- In₃GaAlAs₅ in Imm2, No. 44: PET-OMAD-S (machine-learned potential) average volume per atom 26.0 Å3/atom
- SrCu₂SiS₄ in I4̄2m, No. 121: HISS average volume per atom 19.9 Å3/atom
- LiFeF4 in Cmmm: GGA-PBEsol formation energy per atom -2.40 eV atom⁻¹
- γ-FeSi₂: OFR2 formation energy per atom -0.22 eV atom⁻¹; vs experiment: FeSi2 (β-lebeauite, Cmce): formation enthalpy = -19.4 kcal/mol (298 K)
- ZrAgSn in I4mm, No. 107: GGA-PBEsol formation energy per atom -0.19 eV atom⁻¹
- MgSc2Pd3 in P4/mmm, at 10 GPa: r²SCAN cell parameter a 3.204 angstrom, c lattice constant 9.328 angstrom, D_calc 7.515 g/cm3, average nearest-neighbor distance 2.738 angstrom, minimum first-shell coordination distance d_min of Pd 2.715 angstrom, longest center-to-vertex distance in the Pd coordination polyhedron 3.204 angstrom
- InGaZnO₄ in R3m, No. 160, -1% biaxial strain in the (0001) plane: r²SCAN strain energy 2.304 meV atom⁻¹, direction-averaged in-plane stress σ_ip (positive for tension) -3.038 GPa
- AlC2 in P6/mmm, on the lattice of AlB2: PET-OMat-S (machine-learned potential) (remark: without LO-TO splitting) top zone-centre optical mode 286 cm-1
- KRbH₂F₄ in I422, No. 97: r²SCAN average volume per atom 14.4 Å3/atom
- AgAu in P4/nmm, on the lattice of AgIn: HSE03+SOC (remark: doubtful) ⟨v_F⟩ 10.84 10⁵ m/s
- orthorhombic PtSi, +2% uniaxial strain along [001], other dimensions held: MACE-MPA-0 (machine-learned potential) softest optical mode frequency at q = 0 (negative if unstable) 19.56 cm-1
- PdIn in P6₃/mmc, No. 194: GGA-PBEsol resistivity–mean free path product in the basal plane 8.689 10⁻¹⁶ Ω m², ρ_0λ along c 18.96 10⁻¹⁶ Ω m²
- KTe in Pbam, No. 55: GGA-PBEsol softest optical mode frequency at q = 0 (negative if unstable) 16.49 cm-1
- Li₂CdIn in F4̄3m, No. 216: rSCAN formation energy per atom -0.34 eV atom⁻¹
- Na₂Al₂SSe₃ in C2, No. 5, on the lattice of Ag2Al2SSe3: r²SCAN average nearest-neighbor distance 2.373 angstrom, average distance from the Na site to its 4 nearest neighbors 2.691 angstrom
- ZnTe in R3m, No. 160: Stillinger-Weber (force field) average volume per atom 28.4 Å3/atom; vs experiment: ZnTe (F-43m): volume = 28.22 Å³/atom (diffraction)
- CsPbInCl₆ in P312, No. 149, -1.6% uniaxial strain along [11-20]: HSE average volume per atom 37.7 Å3/atom
- CaSrSeTe in R3m: HSE average volume per atom 31.6 Å3/atom
- InAl2NAs2 in I-4m2: SevenNet-0 (machine-learned potential) bulk modulus 82 GPa
- Ba₂AgAuAs₂ in P6̄m2, No. 187: GGA-PBEsol formation energy per atom -0.88 eV atom⁻¹
- NaLiS in F4̄3m, No. 216: PBEsol+D3(BJ) polycrystalline Poisson's ratio ν (Hill average) 0.302, v_L (polycrystal) 5.810 km/s, shear sound speed (polycrystalline) 3.096 km/s, Debye temperature from elastic constants 387.8 K
- Ta₂Pb in I4/mmm, No. 139: HSEsol softest optical mode frequency at q = 0 (negative if unstable) 126.9 cm-1
- IrRuGe in P-62m: rev-vdW-DF2 near-Fermi-level density of states (DOS, window half-width ≈ 0.2 eV) 1.158 states/eV per atom
- K₂HOCl in P2₁/m, No. 11: GGA-PBEsol one-third of the trace of the high-frequency dielectric tensor 2.429, n_∞ (orientational average) 1.558